Calculated properties

Calculations on NaRbO in P4/nmm with r²SCAN+rVV10 yield a volume per atom of 17 Å3/atom. Calculations on PbTl₂Se₃ in I4/mmm with DFT-r2SCAN yield a volume per atom of 28 Å3/atom. Calculations on NbBaKO₄ in Aem2 with DFT-HSE06 yield a volume per atom of 16 Å3/atom. Calculations on Cs₃AsO₄ in I4̄3m with DFT-r2SCAN yield a volume per atom of 25 Å3/atom. Measurements on Cs3AsO4 (Pnma) find a volume of 23.30 Å³/atom (diffraction). Calculations on Au₂ScLi in Fm3̄m with DFT-r2SCAN yield a volume per atom of 17 Å3/atom. Calculations on Na₈OF₃ in R3̄m with r²SCAN+rVV10 yield a volume per atom of 20 Å3/atom. With r²SCAN+rVV10, we obtain for SnI₂ in Pnma a volume per atom of 40 Å3/atom. With DFT-r2SCAN, we obtain for RhTc₂Si₂ in I4/mmm a volume per atom of 13 Å3/atom. Calculations on SnGaSr₂ in Pmc2₁ with DFT-r2SCAN yield a volume per atom of 33 Å3/atom. Calculations on Lu4B6O15 in R3 with DFT-r2SCAN yield a volume per atom of 14 Å3/atom. Calculations on Ag₂Ca₂Li in Immm with DFT-PBEsol yield a volume per atom of 24 Å3/atom. Calculations on Hg₅Y₃ in P6̄2m with r²SCAN+rVV10 yield a volume per atom of 25 Å3/atom.